Computed values

At the Boltzmann equation in r2SCAN level, Pt5Si4 (P2_1/m, #11) (temperature: 300) (remark: without scattering by electrons; metallic, and in good metals electrons carry most of the heat; the lattice part leaves out scattering by electrons, so may be too high) shows a mean lattice thermal conductivity at 300 K by the Boltzmann equation in r2SCAN of 2.72 W/(m K), a lattice thermal conductivity in its worst direction at 300 K by the Boltzmann equation in r2SCAN of 2.08 W/(m K) and a ratio of the best direction's lattice thermal conductivity to the worst's at 300 K by the Boltzmann equation in r2SCAN of 1.55. At the Boltzmann equation in r2SCAN+rVV10 level, TaNaTe2 (P6_3/mmc, #194) (temperature: 300) shows a mean lattice thermal conductivity at 300 K by the Boltzmann equation in r2SCAN of 3.70 W/(m K), a lattice thermal conductivity in its worst direction at 300 K by the Boltzmann equation in r2SCAN of 2.14 W/(m K), a ratio of the best direction's lattice thermal conductivity to the worst's at 300 K by the Boltzmann equation in r2SCAN of 2.09, a mean width of the phonons, as a share of their frequency, at 300 K by the Boltzmann equation in r2SCAN of 1.50 % and a share of the lattice thermal conductivity that is tunnelling between modes at 300 K by the Boltzmann equation in r2SCAN of 4.00 %. At the Boltzmann equation in r2SCAN level, Zr3Au4Sn4 (I-42m) (temperature: 300) shows a mean lattice thermal conductivity at 300 K by the Boltzmann equation in r2SCAN of 6.41 W/(m K), a lattice thermal conductivity in its worst direction at 300 K by the Boltzmann equation in r2SCAN of 6.16 W/(m K), a ratio of the best direction's lattice thermal conductivity to the worst's at 300 K by the Boltzmann equation in r2SCAN of 1.06, a mean width of the phonons, as a share of their frequency, at 300 K by the Boltzmann equation in r2SCAN of 0.68 % and a share of the lattice thermal conductivity that is tunnelling between modes at 300 K by the Boltzmann equation in r2SCAN of 1.54 %. At the Boltzmann equation in r2SCAN level, MoMgN2 (P-6m2, #187) (temperature: 300) shows a mean lattice thermal conductivity at 300 K by the Boltzmann equation in r2SCAN of 51.65 W/(m K), a lattice thermal conductivity in its worst direction at 300 K by the Boltzmann equation in r2SCAN of 23.29 W/(m K), a ratio of the best direction's lattice thermal conductivity to the worst's at 300 K by the Boltzmann equation in r2SCAN of 2.83, a mean width of the phonons, as a share of their frequency, at 300 K by the Boltzmann equation in r2SCAN of 0.44 % and a share of the lattice thermal conductivity that is tunnelling between modes at 300 K by the Boltzmann equation in r2SCAN of 0.62 %. According to Boltzmann equation in r2SCAN+rVV10, HgMgTe2 (R3m, #160) (temperature: 300) has a mean lattice thermal conductivity at 300 K by the Boltzmann equation in r2SCAN of 1.52 W/(m K), a lattice thermal conductivity in its worst direction at 300 K by the Boltzmann equation in r2SCAN of 1.04 W/(m K), a ratio of the best direction's lattice thermal conductivity to the worst's at 300 K by the Boltzmann equation in r2SCAN of 1.69, a mean width of the phonons, as a share of their frequency, at 300 K by the Boltzmann equation in r2SCAN of 5.91 % and a share of the lattice thermal conductivity that is tunnelling between modes at 300 K by the Boltzmann equation in r2SCAN of 4.79 %. At the Boltzmann equation in r2SCAN level, SrGe (strontium monogermanide) (P2_12_12_1, #19) (temperature: 300) shows a mean lattice thermal conductivity at 300 K by the Boltzmann equation in r2SCAN of 1.64 W/(m K), a lattice thermal conductivity in its worst direction at 300 K by the Boltzmann equation in r2SCAN of 1.16 W/(m K), a ratio of the best direction's lattice thermal conductivity to the worst's at 300 K by the Boltzmann equation in r2SCAN of 1.74, a mean width of the phonons, as a share of their frequency, at 300 K by the Boltzmann equation in r2SCAN of 1.61 % and a share of the lattice thermal conductivity that is tunnelling between modes at 300 K by the Boltzmann equation in r2SCAN of 10.39 %. At the Boltzmann equation in r2SCAN level, MgTa2O6 (R3) (temperature: 300) shows a mean lattice thermal conductivity at 300 K by the Boltzmann equation in r2SCAN of 9.82 W/(m K), a lattice thermal conductivity in its worst direction at 300 K by the Boltzmann equation in r2SCAN of 9.35 W/(m K), a ratio of the best direction's lattice thermal conductivity to the worst's at 300 K by the Boltzmann equation in r2SCAN of 1.15, a mean width of the phonons, as a share of their frequency, at 300 K by the Boltzmann equation in r2SCAN of 1.65 % and a share of the lattice thermal conductivity that is tunnelling between modes at 300 K by the Boltzmann equation in r2SCAN of 3.11 %. At the Boltzmann equation in r2SCAN level, KTaO3 (potassium tantalate) (Pm-3m, #221) (temperature: 300) shows a mean lattice thermal conductivity at 300 K by the Boltzmann equation in r2SCAN of 9.43 W/(m K), a lattice thermal conductivity in its worst direction at 300 K by the Boltzmann equation in r2SCAN of 9.43 W/(m K), a ratio of the best direction's lattice thermal conductivity to the worst's at 300 K by the Boltzmann equation in r2SCAN of 1.00, a mean width of the phonons, as a share of their frequency, at 300 K by the Boltzmann equation in r2SCAN of 2.80 % and a share of the lattice thermal conductivity that is tunnelling between modes at 300 K by the Boltzmann equation in r2SCAN of 7.00 %. When it is measured, the thermal conductivity is 13.1 W/(m K) (300 K). According to Boltzmann equation in r2SCAN+rVV10, Cd2Hg2TeSe3 (C2, #5) (temperature: 300) has a mean lattice thermal conductivity at 300 K by the Boltzmann equation in r2SCAN of 0.46 W/(m K), a lattice thermal conductivity in its worst direction at 300 K by the Boltzmann equation in r2SCAN of 0.44 W/(m K), a ratio of the best direction's lattice thermal conductivity to the worst's at 300 K by the Boltzmann equation in r2SCAN of 1.06, a mean width of the phonons, as a share of their frequency, at 300 K by the Boltzmann equation in r2SCAN of 7.78 % and a share of the lattice thermal conductivity that is tunnelling between modes at 300 K by the Boltzmann equation in r2SCAN of 22.77 %. At the Boltzmann equation in r2SCAN+rVV10 level, HfRb2Te3 (P2_1/c, #14) (temperature: 300) shows a mean lattice thermal conductivity at 300 K by the Boltzmann equation in r2SCAN of 0.38 W/(m K), a lattice thermal conductivity in its worst direction at 300 K by the Boltzmann equation in r2SCAN of 0.26 W/(m K), a ratio of the best direction's lattice thermal conductivity to the worst's at 300 K by the Boltzmann equation in r2SCAN of 2.21, a mean width of the phonons, as a share of their frequency, at 300 K by the Boltzmann equation in r2SCAN of 6.53 % and a share of the lattice thermal conductivity that is tunnelling between modes at 300 K by the Boltzmann equation in r2SCAN of 42.43 %.